Computed values

Na2Ga2OSe3 (space group C2), +0.5% uniaxial strain along [010] by GLLB-SC => calculated energy gap 3.49 eV
Zn<sub>3</sub>AuPd<sub>2</sub> (space group P4/mmm, tetragonal) by r2SCAN (remark: without LO-TO splitting) => highest optical phonon frequency at Γ 198 1/cm
TiLi<sub>2</sub>K<sub>2</sub>Se<sub>4</sub> (space group C2/m, monoclinic) by r2SCAN => formation energy from the elements -1.39 eV/atom
Pd<sub>2</sub>Ta (space group Cmcm, orthorhombic), -0.8% biaxial strain in the (001) plane by r²SCAN-L => volume 15.9 Å3/atom; vs experimental value: unstrained Pd2Ta (Immm): volume 15.36 Å³/atom (diffraction)
Sc2WB6 (space group P6/mmm) by PET-OMAD-S (machine-learned potential) => Voigt–Reuss–Hill shear modulus 210.7 GPa, E<sub>Hill</sub> 480.3 GPa, elastic stiffness coefficient c<sub>11</sub> 556.7 GPa, elastic stiffness coefficient c<sub>12</sub> 31.92 GPa, elastic stiffness coefficient c<sub>13</sub> 125.0 GPa, elastic stiffness coefficient c<sub>33</sub> 342.3 GPa
2H-SnS<sub>2</sub> (space group P-3m1, trigonal), -4.5% biaxial strain in the (0001) plane, other dimensions held by r²SCAN+D3(BJ) => strain energy E<sub>s</sub> 56.66 meV atom⁻¹, average in-plane normal stress (+ tensile, − compressive) -9.608 GPa
ZrRuTe (space group F-43m) by SCAN+rVV10 => volume 20.3 Å3/atom
Ca<sub>3</sub>N<sub>2</sub> (space group P-3m1, trigonal) by r2SCAN => volume 17.2 Å3/atom
TaZrScO<sub>6</sub> (space group P4<sub>2</sub>nm, tetragonal), +1.2% biaxial strain in the (001) plane by MACE-MPA-0+D3(BJ) (machine-learned potential) (remark: without LO-TO splitting) => highest optical phonon frequency at Γ 789 1/cm
WV<sub>2</sub>O<sub>8</sub> (space group Cm, monoclinic) by MACE-MPA-0 (machine-learned potential) (remark: without LO-TO splitting) => highest optical phonon frequency at Γ 927 1/cm
Ni<sub>2</sub>BaP<sub>2</sub> (space group I4/mmm, tetragonal) by PBEsol => unit-cell edge length a 3.859 angstrom, unit cell dimension c 11.85 angstrom, theoretical density 5.957 g/cc, ⟨d<sub>NN</sub>⟩ 2.439 angstrom, min. Ni–1NN distance 2.223 angstrom, maximum first-shell bond length around nickel 2.223 angstrom; vs experimental value: a = 3.947, c = 11.82 Å
TaO<sub>2</sub>H (space group R3m, rhombohedral) by QSGW => calculated energy gap 5.50 eV
Rb<sub>3</sub>Cs<sub>2</sub>H<sub>5</sub> (space group C2/m, monoclinic) by PBEsol (remark: doubtful) => electron effective mass m* 0.50 m₀
Mo<sub>3</sub>AsP<sub>2</sub> (space group P-62c, hexagonal) by rev-vdW-DF2 => volume 15.0 Å3/atom
NbMo<sub>2</sub>VC<sub>4</sub> (space group Cmmm, orthorhombic) by r2SCAN => electronic density of states near the Fermi level (within about 0.2 eV) 0.504 states/eV per atom
Ti<sub>2</sub>In<sub>2</sub>O<sub>7</sub> (space group C2/m, monoclinic), -3% biaxial strain in the (001) plane, other dimensions held by HSE06 => frequency of the lowest Γ-point optical mode (negative values denote imaginary frequencies) 82.41 1/cm
Ca4PdPtAu2P4 (space group Imm2) by r²SCAN+SOC => formation energy from the elements -1.11 eV/atom
CuY<sub>2</sub>O<sub>2</sub> (space group I4/mmm, tetragonal) by LDA (remark: without LO-TO splitting) => highest optical phonon frequency at Γ 564 1/cm
Al3PAsSb (space group C2221) by PBE0+SOC => calculated energy gap 2.38 eV
Pd<sub>4</sub>Ru<sub>2</sub>Sc<sub>3</sub>Zr<sub>3</sub> (space group I4/mmm, tetragonal), -1.6% biaxial strain in the (110) plane by r²SCAN+SOC => volume 17.4 Å3/atom
AuK<sub>4</sub>RbP<sub>2</sub> (space group R-3m, rhombohedral) by r2SCAN => volume 30.6 Å3/atom
2H-WS2 (space group P63/mmc), +6.75% shear strain between [0001] and [1-100] by rVV10 (remark: without LO-TO splitting) => highest optical phonon frequency at Γ 420 1/cm; vs experimental value: unstrained WS2 (P63/mmc): highest zone-centre phonon 438.3 cm⁻¹ (powder, 300 K, infrared reflectance)
GaAlIn₂S₄ (space group Cm, No. 8) by r²SCAN+SOC => volume 24.0 Å3/atom
CuAu-I AlGaAs<sub>2</sub>, -2.25% biaxial strain in the (100) plane by PBEsol => strain energy E<sub>s</sub> 11.04 meV atom⁻¹, average in-plane normal stress (+ tensile, − compressive) -3.451 GPa
IrTaSi (space group F-43m, cubic), -1.5% biaxial strain in the (001) plane by WC => strain energy E<sub>s</sub> 7.033 meV atom⁻¹, average in-plane normal stress (+ tensile, − compressive) -4.192 GPa
In<sub>3</sub>AgRh<sub>2</sub> (space group P4/mmm, tetragonal) by HSE06 => bulk elastic modulus 107 GPa
WAl2 (space group Cmcm), at 6 GPa by optB88-vdW => electronic density of states near the Fermi level (within about 0.2 eV) 0.243 states/eV per atom
Al<sub>2</sub>CO (space group R-3m, rhombohedral) by r2SCAN => orientationally averaged effective hole mass (harmonic average) 0.619 m₀
InGaSb<sub>2</sub>Te<sub>6</sub> (space group Imm2, orthorhombic) by PBEsol => volume 29.4 Å3/atom
CrYO<sub>3</sub> (space group R-3c, rhombohedral), on the lattice of LaCrO3 by HSE06 => calculated energy gap 3.90 eV
SiSSe (space group Cmmm, orthorhombic), at 2 GPa by r²SCAN+D3(BJ) (remark: doubtful) => orientation-averaged phonon thermal conductivity at 300 K 10.47 W/mK, average lattice thermal conductivity of the isotopically pure crystal at 300 K 11.11 W/mK
YRu2GeP (space group I4mm) by PBEsol (remark: without LO-TO splitting) => highest optical phonon frequency at Γ 392 1/cm